* CoNiSi₄ [#12], (001)-oriented surface, 19.3 Å thin film: DFT (PBEsol) surface energy γ 2.02 J/m^2
* C54-titanium disilicide: PET-MAD-S 1.6 (machine-learned potential) V/N 13.9 Å^3/atom; vs experiment: volume = 14.14 Å³/atom (diffraction)
* ZrSn3S8 [P2/m]: DFT-LDA harmonic average of the effective mass of holes over crystal directions 0.415 m_0
* ordered Mg₀.₅Zn₀.₅Se [#156]: DFT (PBE) harmonic average of the effective mass of holes over crystal directions 0.337 m_0
* B2 IrAl [#221], Ge_Al defect, 12.5% Ge doping: PW91 (remark: doubtful) mean density of states in a window of roughly ±0.4 eV centred on EF 0.444 states/eV per atom
* rock salt ytterbium(II) sulfide [#225], (001)-oriented surface, 8.5 Å thin film: HSEsol (remark: 4f levels left out) E_vac − E_CBM 2.56 eV
* Sc₂O₃ (scandium sesquioxide) [#12], (100)-oriented surface, 16.9 Å thin film: MACE-MPA-0 (machine-learned potential) surface energy γ 1.04 J/m^2
* GeGa₂Sb₂Te₇ [#156], V_Sb× defect (site 2 of 2), calculated in a cell of 36 atoms: DFT-LDA (remark: doubtful: the average over energy may be far from the value at the Fermi level itself, and can even change the other way) mean density of states in a window of roughly ±0.4 eV centred on EF 0.339 states/eV per atom
* LiBi₈InTe₁₄ [#10]: PBE+D3(BJ) formation energy from the elements -0.28 eV/atom
* AlBN₂ [#156], ε_biaxial = -2%, strain plane (0001) in the ordered-cell basis: DFT (PBEsol) a 2.785 angstrom, lattice parameter c 9.410 angstrom
* GeCrTe₃, atomically thin sheet: DFT (PBE) E_vac − E_CBM 4.56 eV
* CsTlClI [P4mm], (110) surface, 17.1 Å film: HSE06@PBE calculated energy gap 3.33 eV
* GeSiS4 [I-4]: DFT (PBEsol) conduction-band effective mass 0.80 m_0
* TaWN₂ [#25], V_W× defect, 32-atom supercell, elemental reference states: PET-OMat-S (machine-learned potential) ΔEf -1.36 eV
* InGaAlP₃ [#44], (010)-oriented surface, 7.9 Å thin film: HSE06@PBE E_vac − E_CBM 3.89 eV
* Ti₂AgIn [#99]: optB88-vdW (remark: doubtful: it includes the strain energy of another functional's geometry) formation energy from the elements 0.04 eV/atom